{"compound": "NpSbSe", "space_group": "P4/nmm, no. 129", "method": "DFT (PBEsol)", "lowest optical phonon frequency at Γ (imaginary shown as negative) [cm⁻¹]": 61.23}
{"compound": "IrPtRh4Ni2Al8", "space_group": "Imm2", "method": "MACE-MPA-0 (machine-learned potential)", "mean atomic volume [A^3/atom]": 13}
{"compound": "SrSe2", "space_group": "Pnnm", "method": "hybrid DFT (HSE06)", "density ρ [g cm⁻³]": 4.041, "average distance from each atom to its closest neighbor [Å]": 2.622, "lattice constant a [Å]": 5.680, "lattice parameter b [Å]": 7.429, "c-axis length [Å]": 4.782, "⟨d⟩ from the Sr site to its 6 NNs [Å]": 3.138}
{"compound": "C2H6N10O2", "space_group": "P-1, no. 2", "system": "-1% equibiaxial strain in (001)", "method": "optB86b-vdW", "remark": "doubtful", "harmonic average of the effective mass of holes over crystal directions [m₀]": 5.544}
{"compound": "TlHBr2", "space_group": "I4/mcm, no. 140", "system": "[110]–[001] shear strain: +4.5%", "method": "HSEsol", "conduction-band effective mass [m₀]": 0.31}
{"compound": "Cd3WN4", "space_group": "I-42m, no. 121", "method": "DFT (PBEsol)", "conduction-band effective mass [m₀]": 0.71}
{"compound": "HfOS", "space_group": "P213", "system": "-1.5% uniaxial strain along [001]", "method": "DFT (PBEsol)", "lowest optical phonon frequency at Γ (imaginary shown as negative) [cm⁻¹]": 102.8, "one-third of the trace of the high-frequency dielectric tensor": 7.353, "long-wavelength refractive index n∞ averaged over polarisation directions": 2.712}
{"compound": "LiLa2FeO6", "space_group": "R-3, no. 148", "system": "-3% equibiaxial strain in (11-20)", "method": "HSEsol", "remark": "not the ground state; doubtful", "harmonic average of the effective mass of holes over crystal directions [m₀]": 1.231}
{"compound": "MoMn2Al5", "space_group": "I4/mmm, no. 139", "method": "v2-sregTM", "electronic density of states near the Fermi level (within about 0.2 eV) [states/eV per atom]": 0.508, "spin polarisation of the electronic states near the Fermi level [%]": 4.40, "largest atomic spin magnetic moment [μB]": 2.185}
{"compound": "Ba2Mg2AgAu3Zn2", "space_group": "C2, no. 5", "method": "MACE-MPA-0 (machine-learned potential)", "remark": "without LO-TO splitting", "highest optical phonon frequency at Γ [cm⁻¹]": 195}
{"compound": "orthorhombic AgCNS", "space_group": "Pnnm", "system": "+2% uniaxial strain along [001], other dimensions held", "lab value": "AgCNS (C2/c): band gap 3.4 eV (powder, nanostructure, diffuse reflectance)", "method": "DFT (r2SCAN)", "theoretical Eg [eV]": 2.7}
{"compound": "delafossite LaCuO2", "space_group": "R-3m", "system": "-1.5% biaxial strain in the (11-20) plane", "method": "DFT (PBEsol)", "elastic strain energy [meV per atom]": 4.928, "average in-plane stress (tensile positive) [GPa]": -3.003}
{"compound": "Hf3Rh2PdAl3", "space_group": "P-62m, no. 189", "method": "DFT (r2SCAN)", "lattice constant a [Å]": 7.131, "c-axis length [Å]": 3.454, "density ρ [g cm⁻³]": 10.14, "average distance from each atom to its closest neighbor [Å]": 2.643, "shortest Pd–X distance (X in the first shell) [Å]": 2.534, "maximum first-shell bond length around palladium [Å]": 2.534}
{"compound": "TiAg", "space_group": "Pm-3m, no. 221", "lab value": "TiAg (P4/nmm): formation enthalpy -3.199 kJ/mol (powder, direct synthesis calorimetry)", "method": "r2SCAN-L", "ΔEf [eV per atom]": 0.1}
{"compound": "BaScTe2F", "space_group": "P4/mmm, no. 123", "method": "HSEsol", "theoretical Eg [eV]": 0.9}
{"compound": "C20H14N2O2", "space_group": "P-1, no. 2", "lab value": "volume 9.74 Å³/atom (293 K, diffraction)", "method": "SevenNet-l3i5+D3(BJ) (machine-learned potential)", "mean atomic volume [A^3/atom]": 9}
{"compound": "Cu4Se", "space_group": "P-421c, no. 114", "method": "DFT (PBEsol)", "density ρ [g cm⁻³]": 7.921, "average distance from each atom to its closest neighbor [Å]": 2.371, "lattice constant a [Å]": 4.637, "c-axis length [Å]": 6.496, "⟨d⟩ from the Cu site to its 12 NNs [Å]": 2.759}
{"compound": "Rh2Pt4In7Sn", "space_group": "Pm, no. 6", "method": "DFT (r2SCAN)", "mean atomic volume [A^3/atom]": 21}
{"compound": "Co2FeAl4", "space_group": "I4mm, no. 107", "method": "DFT (r2SCAN)", "bulk modulus K [GPa]": 127}
{"compound": "Rb2Sc2Bi2Te", "space_group": "I4/mmm, no. 139", "method": "DFT (PBEsol)", "electronic density of states near the Fermi level (within about 0.2 eV) [states/eV per atom]": 0.352}
{"compound": "MgNi2Ga", "space_group": "Fm-3m, no. 225", "method": "MS1", "ΔEf [eV per atom]": -0.3}
{"compound": "La3Cu4In4", "space_group": "I-43m", "method": "DFT (PBEsol)", "theoretical Eg [eV]": 0.0}
{"compound": "Sc2CoAl", "space_group": "P4/mmm, no. 123", "method": "DFT (r2SCAN)", "mean atomic volume [A^3/atom]": 18}
{"compound": "CaMg5As4", "space_group": "P-3m1, no. 164", "method": "DFT (r2SCAN)", "ΔEf [eV per atom]": -1.0}
{"compound": "Ti2V3Cu", "space_group": "R-3m, no. 166", "method": "DFT (PBEsol)", "bulk modulus K [GPa]": 165}
{"compound": "KCdCO3F", "space_group": "P-6m2, no. 187", "system": "1.5 GPa", "method": "DFT (r2SCAN)", "conduction-band effective mass [m₀]": 0.44}
{"compound": "La2Ir3GaSi4", "space_group": "P-4m2, no. 115", "method": "DFT (r2SCAN)", "mean atomic volume [A^3/atom]": 18}
{"compound": "Ta2TiSi3C6", "space_group": "P3m1, no. 156", "method": "LAK", "theoretical Eg [eV]": 0.0}
{"compound": "CdZnSe2", "space_group": "Pmc21", "method": "hybrid DFT (HSE06)", "ΔEf [eV per atom]": -0.8}
{"compound": "Sc8AsP5Te2", "space_group": "Immm, no. 71", "method": "DFT (PBEsol)", "mean atomic volume [A^3/atom]": 20}
{"compound": "D022 NbPd3", "system": "2 GPa", "method": "AM05", "electronic density of states near the Fermi level (within about 0.2 eV) [states/eV per atom]": 0.458, "average band velocity magnitude at EF [10⁵ m/s]": 4.633}
{"compound": "MgZrPdZn", "space_group": "F-43m", "method": "hybrid DFT (HSE06)", "theoretical Eg [eV]": 0.0}